First-principles data

## BaCr₂GaO₈ (space group P3̄), spin-paired calculation
DFT-r2SCAN results
lattice constant a: 5.142 Å
lattice constant c: 7.361 Å
density: 4.325 g/cm³
mean distance to the nearest neighbour: 1.802 Å

## Sr₂Ta₂O₇ (space group Cmc2₁), under biaxial strain of +3% in the (001) plane
TASK results
electron effective mass: 0.91 electron masses

## Ti₇Sn (space group I4/mmm)
MACE-MPA-0 (machine-learned potential) results
volume: 17.6 Å³ per atom

## TaCu₂Al₅ (space group I4/mmm), at a pressure of 6 GPa
DFT-r2SCAN results
volume: 13.8 Å³ per atom

## CuAl2-type In₂Cu
SevenNet-0 (machine-learned potential) results
formation energy: 0.00 eV per atom

## ZrWS₃Se (space group Pm), +3% uniaxial strain parallel to [001]
rev-vdW-DF2 results
volume: 20.5 Å³ per atom

## Sc₄Sb₂SiP (space group P3̄m1)
DFT (LDA) results
density of states within about 0.2 eV of the Fermi level: 0.366 states/eV per atom

## Ta₂NbIr₃Ga₃ (space group Amm2), ordered Amm2 structure with 67% unlike-atom pairs
OFR2 results
remark: doubtful: it includes the strain energy of another functional's geometry
formation energy: -0.58 eV per atom

## Ca2TiO4 (space group I4/mmm)
TASK results
remark: doubtful
electron effective mass: 0.65 electron masses

## Cs₂AgBr₇ (space group I4/mmm), in the Rb₂AgBr₇ lattice
LAK results
electron effective mass: 0.23 electron masses

## CO₂ (space group P4₂/mnm), at a pressure of 1.5 GPa
LC-ωPBE results
calculated band gap: 14.21 eV

## wolframite InTaO4 (space group P2/c)
DFT-PBEsol results
lattice constant a: 4.841 Å
lattice constant b: 5.808 Å
lattice constant c: 5.169 Å
density: 8.223 g/cm³
mean distance to the nearest neighbour: 1.967 Å
β of the conventional cell: 91.27 °
experimental value: a = 4.832 Å (powder XRD, on the paper's own axes)

## Ir₃Ge (space group Fm3̄m)
DFT-PBEsol results
lowest optical phonon at the zone centre (negative if imaginary): -75.17 cm⁻¹

## Ni₂Fe (space group P2/m)
MACE-MPA-0 (machine-learned potential) results
shear modulus (Hill average): 89.96 GPa
Young's modulus (Hill average): 233.1 GPa
Poisson's ratio (Hill average): 0.296
longitudinal speed of sound in a polycrystal: 6.040 km/s
transverse speed of sound in a polycrystal: 3.252 km/s
elastic Debye temperature: 482.1 K

## FeCoSe₃ (space group Cmc2₁)
PBEsol+DMFT results
calculated band gap: 0.00 eV

## RbIrBiO₆ (space group P312)
DFT-r2SCAN results
magnetic moment: 0.31 μB per atom

## Mn₃IrRhTe₈ (space group Cm), at a pressure of 4 GPa
DFT-HSE06 results
remark: doubtful: it relaxed to a cell whose proportions differ from the given one's by over 8%
density of states within about 0.4 eV of the Fermi level: 0.278 states/eV per atom
spin polarisation near the Fermi level: 60.18 %
largest spin moment on one atom: 4.500 μB

## Mg₄ZnS₅ (space group R3m)
HSE03 results
calculated band gap: 3.65 eV

## Ag₆BiPO₈ (space group R3)
DFT-PBEsol results
volume: 13.9 Å³ per atom

## Pb2TiBiSe6 (space group R-3)
PET-OMat-S (machine-learned potential) results
remark: without LO-TO splitting
highest zone-center phonon: 194 cm⁻¹

## LuAu2 (space group P6/mmm), +3.6% uniaxial strain along [0001]
DFT-HSE06 results
volume: 21.6 Å³ per atom

## PbHg₂ZnTe₄ (space group R3m)
DFT-PBEsol results
formation energy: -0.15 eV per atom

## KAlTe2 (space group P42/m), +3% biaxial strain in the (001) plane
mBJ results
hole mass (harmonic mean over directions): 1.287 m_e

## VIr₄Ge₃ (space group I4/mmm)
DFT-PBEsol results
volume: 14.1 Å³ per atom